r2SCAN run on 4H-ZnS, -1% uniaxial strain along [1-100] finished: volume = 19 Å³ per atom [experiment: unstrained ZnS (4-layer polytype, P63mc): volume = 19.81 Å³/atom (diffraction)]